compound	symmetry	system	functional	remark	result	experiment
In3AlN4	Pm	-3% biaxial strain in the (001) plane	DFT (PBEsol)	-	mean electron effective mass 0.08 electron masses	-
trigonal Pt2Re2S7Se	P3m1, no. 156	-	DFT (PBE)	-	density of states within about 0.4 eV of the Fermi level 0.706 states/eV per atom; spin polarisation near the Fermi level 6.23 %; largest spin moment on one atom 0.358 μB	-
zinc-blende GaP	F-43m	-	hybrid DFT (HSE06)	-	calculated smallest direct gap 2.387 eV	smallest direct gap = 2.78 eV (E0 end point of the alloy series)
trigonal In2CuCl3	P-3m1, no. 164	-	PET-OMat-S (machine-learned potential)	doubtful: it relaxed to a cell whose proportions differ from the given one's by over 8%	lowest optical phonon at the zone centre (negative if imaginary) -64.39 cm⁻¹	-
15R-zinc sulfide	-	ε_[1-100] = -0.5%, uniaxial	SevenNet-0 (machine-learned potential)	-	volume 20 Å³ per atom	unstrained ZnS (15-layer polytype, R3m): volume = 19.85 Å³/atom (diffraction)
tetragonal Hf2VNi	P4/mmm, no. 123	-	DFT (PBEsol)	-	density of states within about 0.2 eV of the Fermi level 1.139 states/eV per atom; mean Fermi velocity 3.126 10⁵ m/s; spin polarisation near the Fermi level -1.74 %; largest spin moment on one atom 0.189 μB	-
trigonal GeSi5	P3m1, no. 156	-	DFT (PBE)	-	shear modulus (Hill average) 60.69 GPa; Young's modulus (Hill average) 146.8 GPa; elastic constant C11 172.5 GPa; elastic constant C12 44.57 GPa; elastic constant C13 35.36 GPa	-
monoclinic InB3N4	C2/m, no. 12	-	rev-vdW-DF2	-	volume 10 Å³ per atom	-
orthorhombic SrZrGaSb	Amm2, no. 38	-	r2SCAN+rVV10	-	density of states within about 0.2 eV of the Fermi level 0.593 states/eV per atom; mean Fermi velocity 3.642 10⁵ m/s	-
Hf2ZrS6	-	two-dimensional crystal, in-plane strain: +1.5%, biaxial	HSEsol	-	calculated band gap 2.1 eV	-
monoclinic Hg4ICl7	Pm, no. 6	-	HSE06@PBE	-	calculated band gap 1.6 eV	-
tetragonal Ba2ZrTiO6	P4/mmm, no. 123	ε_[110] = +1.5%, uniaxial	DFT (PBEsol)	-	lattice constant a 4.122 Å; lattice constant c 8.104 Å; density 6.147 g/cm³; mean distance to the nearest neighbour 2.176 Å; shortest distance from Ba to its first shell of neighbours 2.831 Å; longest distance from Ba to its first shell of neighbours 2.951 Å	-